{"formula": "zinc-blende CdTe", "sg": "F-43m", "xc": "DFT-PBEsol", "volume [Å³/atom]": 34.4, "experiment": "volume 34.01 Å³/atom (diffraction)"}
{"formula": "anti-NiAs-type NbN", "xc": "DFT-PBE", "volume [Å³/atom]": 10.6, "experiment": "volume 10.55 Å³/atom (diffraction)"}
{"formula": "ordered In0.8Al0.2Sb", "sg": "#8", "xc": "DFT-PBE", "volume [Å³/atom]": 34.8}
{"formula": "orthorhombic perovskite BaZrS3", "xc": "DFT-PBEsol", "volume [Å³/atom]": 24.4}
{"formula": "Y3Ag3Pb2Si (yttrium silver lead silicide)", "sg": "#189", "xc": "DFT-PBE", "volume [Å³/atom]": 23.4}
{"formula": "moganite (SiO2)", "xc": "DFT-PBEsol", "volume [Å³/atom]": 13.0, "experiment": "volume 12.67 Å³/atom (298 K, diffraction)"}
{"formula": "Na2TaNbO6 (sodium tantalum niobium oxide)", "sg": "#146", "xc": "DFT-PBEsol", "volume [Å³/atom]": 11.9}
{"formula": "Al4P3As", "sg": "R3m", "xc": "DFT-PBEsol", "volume [Å³/atom]": 21.1}